## LuScSi2O7 (space group No. 5)
HSEsol results
calculated band gap: 6.63 eV

## tetragonal GeO2, P = 4 GPa
GW (G0W0 from PBE) results
calculated band gap: 4.32 eV
experiment: GeO2 (rutile, P42/mnm) at ambient pressure: band gap = 4.68 eV (10 K, optical absorption)

## LaLuS2Cl2 (space group No. 160), P = 6 GPa
PBEsol results
calculated band gap: 2.84 eV

## ordered SbSBr0.25I0.75 (space group No. 6)
PBE+D3 results
calculated band gap: 1.43 eV

## AlF3 (space group Pm-3m), -3% biaxial strain in the (001) plane
GW (G0W0 from PBEsol) results
calculated band gap: 12.62 eV
experiment: unstrained AlF3 (R-3c): band gap = 11.0 eV (approximate value)

## YSc2AlN4 (space group No. 119)
PBEsol results
calculated band gap: 0.32 eV

## Hf3ZrS6Se2 (space group Pm), +3% biaxial strain in the (001) plane
HSE06 results
calculated band gap: 1.45 eV

## ordered Ge0.625Si0.375 (space group No. 25), +1.5% [100] uniaxial strain
LDA results
calculated band gap: 0.38 eV

## V4C3N (space group No. 221)
PBE results
calculated band gap: 0.00 eV

## CaAl2PbO6 (space group No. 123), P = 1.5 GPa
PBE results
calculated band gap: 0.00 eV

## ordered Ge0.125Si0.875 (space group No. 25), P = 3 GPa
PBE results
calculated band gap: 0.46 eV

## AuC6 (space group P6/mmm), at 12 GPa
optB88-vdW results
calculated band gap: 0.00 eV

## MoSeTe (space group No. 187), under +3% shear between [11-20] and [0001]
r2SCAN+rVV10 results
calculated band gap: 0.54 eV

## orthorhombic SiS2 (space group Ibam)
HSEsol results
calculated band gap: 3.65 eV

## ordered Ga0.5In0.5N (space group No. 156)
mBJ results
calculated band gap: 1.44 eV
experiment: Ga0.5In0.5N (alloy, wurtzite, P63mc): band gap = 1.75 eV (film, 295 K, optical absorption)

## Co2ZrSn2 (space group No. 139)
r2SCAN results
calculated band gap: 0.00 eV